Calculated properties

In the lab, LiCl (Fm-3m) shows a highest zone-centre phonon of 201 cm⁻¹ (film, far-infrared transmission). We ran r²SCAN on B1 lithium chloride (remark: doubtful; without LO-TO splitting) and found that its highest zone-center phonon frequency is 120 cm-1.
When Ni₃Au₃InSn [Pmm2] is calculated with GGA-PBEsol, the density of states within about 0.2 eV of the Fermi level is 0.831 states/eV per atom, the spin polarisation near the Fermi level is -22.27 % and the largest spin moment on one atom is 0.303 μB.
When TiN [I4/mmm] (at 10 GPa) is calculated with r²SCAN, the density of states within about 0.4 eV of the Fermi level is 0.374 states/eV per atom.
When LaLuO3 [P3m1] is calculated with GGA-PBEsol, the shear modulus (Hill average) is 30.32 GPa, the Young's modulus (Hill average) is 84.71 GPa, the elastic constant C11 is 225.2 GPa, the elastic constant C12 is 157.6 GPa and the elastic constant C13 is 90.92 GPa.
When Al₄SbAs₃ [P4̄3m] (+1.5% biaxial strain parallel to (001)) is calculated with GGA-PBEsol, the calculated smallest direct gap is 0.536 eV.
When La₂FeAlO₆ [P4/mmm] is calculated with r²SCAN, the density of states within about 0.2 eV of the Fermi level is 0.232 states/eV per atom and the spin polarisation near the Fermi level is -52.83 %.
We ran HSE on HfGeO4 [I41md] and found that its calculated band gap is 3.46 eV.
We ran PET-OMat-S (machine-learned potential) on Mn₂FeCo [Pmm2] (remark: without LO-TO splitting) and found that its highest zone-center phonon frequency is 279 cm-1.
When ScInAlN₃ [Cm] is calculated with r2SCAN+rVV10 (remark: doubtful: it includes the strain energy of another functional's geometry), the formation energy is -1.14 eV/atom.
Experimentally, V2AlO4 (Fd-3m) has a volume of 9.82 Å³/atom (diffraction). When cubic spinel V₂AlO₄ is calculated with SevenNet-l3i5 (machine-learned potential), the volume is 10.6 Å³/atom.
When CdHgSe₂ [P4̄m2] ((001) biaxial strain, ε∥ = +1%, ε⊥ = 0) is calculated with r²SCAN, the energy relative to the unstrained cell is 1.812 meV/atom and the mean in-plane stress, positive in tension is 1.026 GPa.
When CoNiSi₂Sb₂ [R3m] is calculated with MACE-MPA-0 (machine-learned potential), the formation energy is -0.07 eV/atom.
We ran HSE on SnSiC₂ [P6̄m2] (keeping the GeSiC₂ lattice) and found that its calculated smallest direct gap is 1.864 eV.
We ran r²SCAN on Pb3CdS4 [Pmmm] (+2% biaxial strain in the (001) plane) and found that its volume is 25.7 Å³/atom.
We ran r²SCAN on GST225 (Ge₂Sb₂Te₅) [Cm] and found that its volume is 31.8 Å³/atom.
When InAlO₃ [R32] is calculated with MACE-MPA-0 (machine-learned potential) (remark: without LO-TO splitting), the highest zone-center phonon frequency is 654 cm-1.
We ran PET-OMat-S (machine-learned potential) on HfZr₃O₈ [P4̄m2] (+3.6% uniaxial deformation along [001]) and found that its energy relative to the unstrained cell is 10.01 meV/atom and its uniaxial stress, positive in tension is 7.241 GPa.
In the lab, V2O3 (Ia-3) shows a = 9.394 Å (cubic bixbyite, 298 K, X-ray powder diffraction). In the lab, V2O3 (R-3c) shows a density of 4.87 g/cm³ (293 K). We ran GGA-PBE on divanadium trioxide (V₂O₃) [Ia3̄] and found that its density is 4.780 g/cm³, its mean distance to the nearest neighbour is 1.974 Å, its lattice constant a is 9.409 Å and its mean distance from the V site to its 6 nearest neighbours is 2.030 Å.
When CsCl-type AuCd ((110) biaxial strain, ε∥ = +1%, ε⊥ = 0) is calculated with GGA-PBEsol, the density of states within about 0.2 eV of the Fermi level is 0.246 states/eV per atom, the mean Fermi velocity is 15.11 10⁵ m/s, the energy relative to the unstrained cell is 2.569 meV/atom and the mean in-plane stress, positive in tension is 2.482 GPa.
We ran GGA-PBEsol on GaAlN2 [P3m1] (-1% biaxial strain in the (0001) plane) and found that its lattice constant a is 3.115 Å, its lattice constant c is 5.121 Å, its density is 4.814 g/cm³, its mean distance to the nearest neighbour is 1.901 Å, its shortest distance from Al to its first shell of neighbours is 1.893 Å and its longest distance from Al to its first shell of neighbours is 1.895 Å.
When OsRh₃B₈ [Amm2] (-1.6% biaxial strain parallel to (001)) is calculated with LDA, the density of states within about 0.4 eV of the Fermi level is 0.417 states/eV per atom, the energy relative to the unstrained cell is 8.770 meV/atom and the mean in-plane stress, positive in tension is -10.19 GPa.
When CrReO₆ [P4mm] (keeping the CrMoO₆ lattice) is calculated with GGA-PBEsol, the net magnetic moment is 0.02 μB/atom.
Measurements on unstrained SiC (6H, P63mc) find an electron mass of 0.69 m_e. When 6H-SiC [P63mc] (-2% biaxial strain in the (0001) plane) is calculated with GGA-PBEsol, the mean electron effective mass is 0.62 m_e.
When CsKY2Cd2N4 [I-42m] (+0.8% biaxial strain in the (001) plane) is calculated with PET-MAD-S 1.6 (machine-learned potential), the energy relative to the unstrained cell is 1.280 meV/atom and the mean in-plane stress, positive in tension is 1.078 GPa.
We ran BLYP on AgCo₂Ni [I4/mmm] and found that its calculated band gap is 0.00 eV.
We ran r²SCAN on NaLaRu₂O₆ [P4/mmm] and found that its density of states within about 0.2 eV of the Fermi level is 0.706 states/eV per atom and its largest spin moment on one atom is 0.000 μB.
As measured, Ga4PAs3 (alloy, F-43m) has a band gap of 1.72 eV (film, photoluminescence). When Ga₄PAs₃ [P3m1] is calculated with HSE, the calculated band gap is 1.31 eV.
When Ru2Si [P63/mmc] is calculated with LDA, the calculated band gap is 0.00 eV.
We ran MACE-MPA-0 (machine-learned potential) on Sc₂Ge₂S₅ [P3̄m1] (remark: doubtful: it includes the strain energy of another functional's geometry) and found that its formation energy is -1.10 eV/atom.
When silicon(IV) selenide (SiSe₂) [P2₁/c] is calculated with PBE+D3(BJ), the shortest distance from Si to another atom is 2.289 Å.
When Ag₃CuNi₂Sn₂ [Pm] is calculated with GGA-PBEsol, the volume is 15.4 Å³/atom.
When Hf₄C₃N [Pm3̄m] (+1.6% biaxial strain parallel to (001)) is calculated with GGA-PBE, the density of states within about 0.2 eV of the Fermi level is 0.180 states/eV per atom, the energy relative to the unstrained cell is 10.95 meV/atom and the mean in-plane stress, positive in tension is 8.725 GPa.